Calculated properties

Crystal; Space group; Case; Theory; Remark; top zone-centre optical mode [cm-1]; experimental value
TaP; P-6m2; on the lattice of MoP; DFT-r2SCAN; without LO-TO splitting; 417; unstrained TaP (non-centrosymmetric body-centred tetragonal (NbAs type), I41md): highest zone-centre phonon 410.9 cm⁻¹ (single crystal, 300 K, polarized micro-Raman)